Compound & Space group & System & Theory & Remark & Result & measured \\
\hline
lithium niobite (LiNbO₂) & - & (0001) biaxial strain, ε = -1% & PBE & - & a-axis lattice constant 2.890 Å; cell length c 10.55 Å; density ρ 5.736 g/cm³; ⟨d_NN⟩ 2.122 Å; shortest O nearest-neighbour distance 2.116 Å; d_max from O to its first coordination shell 2.138 Å & unstrained LiNbO2 (hexagonal, P63/mmc): a = 2.906, c = 10.447 Å (X-ray powder diffraction) \\
15R-SiC & R3m & - & LDA & - & a-axis lattice constant 3.067 Å; cell length c 37.63 Å; density ρ 3.259 g/cm³; ⟨d_NN⟩ 1.878 Å; shortest Si nearest-neighbor distance 1.877 Å & a = 3.08, c = 37.82 Å (15R), density 3.21 g/cm³ (15R) \\
gamma-Ag₅Zn₈ & - & - & PBEsol & - & a-axis lattice constant 9.227 Å; density ρ 8.983 g/cm³; ⟨d_NN⟩ 2.631 Å; shortest Zn nearest-neighbour distance 2.616 Å; d_max from Zn to its first coordination shell 2.939 Å & a = 9.351 Å (D8_2) \\
monoclinic CuSe₂O₅ & C2/c & (010) biaxial strain, ε = +1.5% & r2SCAN+D3(BJ) & not the ground state & a-axis lattice constant 12.44 Å; length of lattice vector b 4.848 Å; cell length c 7.911 Å; density ρ 4.540 g/cm³; ⟨d_NN⟩ 1.732 Å; shortest Se nearest-neighbour distance 1.675 Å & CuSe2O5 (monoclinic, C2/c): a = 12.3 Å (single crystal, 6 K, single-crystal neutron diffraction, on the paper's own axes) \\